Simulation summary

r²SCAN gives monoclinic Nb$_{2}$Te$_{4}$O$_{13}$ (space group Pc) a formation energy of -1.7 eV/atom.
r2SCAN+rVV10 predicts that Hf5Sn4 (space group P63/mcm) has a density of 11.83 g/cm³, an energy above competing phases of -34 meV/atom, a cohesive energy of 5.74 eV/atom and a states at Fermi level of 0.41 per eV per atom.
r²SCAN gives a (101) slab of tetragonal TlLaF$_{4}$ (space group P4/mmm) a surface energy of 0.3 J/m2.
anisotropic Eliashberg theory in r2SCAN gives LiHfAu4 (space group C2/m) a superconducting temperature by anisotropic Eliashberg theory in r2SCAN of 0.0 K.
r²SCAN predicts that a (131) slab of orthorhombic CeSc$_{2}$S$_{4}$ (space group Cmcm) has a surface energy of 0.7 J/m2.
Meep, on r2SCAN predicts that trigonal Bi$_{4}$InTe$_{7}$ (space group P$\bar{3}$m1) has a wire grid's extinction ratio at 193 nm of 10.5 dB and a wire grid's transmittance at 193 nm of 24 %.
AMSET (on r2SCAN's bands) gives cubic SnO$_{2}$ (space group Pa$\bar{3}$) a mobility of electrons in the photodiode of 204.3 cm²/(V s) and a mobility of holes in the photodiode of 4.1 cm²/(V s).
TASK gives monoclinic Na$_{3}$InS$_{3}$ (space group C2/c) a calculated band gap of 4.3 eV.
r²SCAN gives monoclinic La$_{3}$Ir$_{2}$O (space group C2/c) a formation energy of -1.5 eV/atom.
r2SCANh gives trigonal Pb$_{3}$Zn$_{3}$WO$_{6}$(PO$_{4}$)$_{2}$ (space group P321) a calculated band gap of 4.4 eV.
r²SCAN gives a (3$\bar{2}$$\bar{1}$2) slab of rhombohedral Sr$_{6}$MgZr(BO$_{3}$)$_{6}$ (space group R$\bar{3}$) a surface energy of 0.8 J/m2.
r²SCAN predicts that tetragonal KCa$_{2}$LaF$_{8}$ (space group P4/mmm) has a shear modulus of 35 GPa and a Young's modulus of 91 GPa.
r2SCAN, from the Fermi surface gives B2 RuAl a mean plasma frequency of 8.03 eV.
r²SCAN gives tetragonal W$_{2}$CuAl$_{5}$ (space group P$\bar{4}$m2) a formation energy of -0.2 eV/atom.
r²SCAN predicts that hexagonal ZrNi$_{3}$Ga$_{2}$ (space group P6$_{3}$/mmc) (remark: the magnetic order is undecided) has a net magnetic moment of 0.0 μB/atom.
r2SCAN+rVV10 predicts that the (100) surface of Y3NiSn2 (space group Pnma) has a surface energy of 1.3 J/m2.
r²SCAN gives monoclinic Na$_{3}$HgF$_{7}$ (space group Cm) (remark: the magnetic order is undecided) a largest atomic moment of 0.52 μB, a magnetisation of 0.15 T and a lead of parallel spins over the best other order of 2 meV per magnetic atom.
r²SCAN gives rhombohedral BiSbTe$_{2}$S (space group R3m) a volume of 32 Å³/atom.
r²SCAN predicts that Na4GeO4 (space group P-1) has a lattice thermal conductivity in its best direction at 300 K by the Boltzmann equation in r2SCAN of 3.73 W/(m K).
r²SCAN predicts that orthorhombic Sc$_{2}$GaAs (space group Cmcm) has a phonon-limited resistivity at 300 K along the best direction of 24.19 μΩ cm.
r2SCAN+rVV10 gives orthorhombic Cd$_{2}$ZnSe$_{2}$S (space group Cmc2$_{1}$) a net magnetic moment of 0.0 μB/atom.
r2SCAN+U gives CuBa<sub>2</sub>TeO<sub>6</sub> (space group #139) a volume of 14 Å³/atom. Experimentally, CuBa2TeO6 (I4/m) has a volume of 13.50 Å³/atom (diffraction).
r²SCAN gives Ba4PdO6 (space group R-3c) a formation energy of -2.3 eV/atom.
r²SCAN predicts that the (211) surface of double perovskite Ba2ScTaO6 (space group Fm-3m) has a surface energy of 1.5 J/m2.